formula & symmetry & method & remark & V/N [Å^3/atom] & lab value \\
\hline
Hf2Zr3Se10 & C2/m & HSE06+D3 & - & 25.8 & - \\
TaMo3SeS5Te2 & Cm & r²SCAN+D3(BJ) & - & 20.4 & - \\
VBaS$_3$ & Cmc2$_1$ & DFT-r2SCAN & doubtful: this method may have relaxed the cell to another structure than the given one & 23.3 & volume 21.73 Å³/atom (diffraction) \\
TaAgRb$_2$S$_4$ & Fddd & DFT-HSE06 & - & 31.2 & volume 29.64 Å³/atom (diffraction) \\
V$_3$TiN$_2$ & Imma & DFT-r2SCAN & - & 11.0 & - \\
CoAsO$_4$ & C2/m & rVV10 & - & 10.7 & - \\
BaF6Sn & R-3m, no. 166 & DFT-HSE06 & - & 15.4 & - \\
LiNi$_2$Zr$_2$ & P4/mbm & optPBE-vdW & - & 17.0 & - \\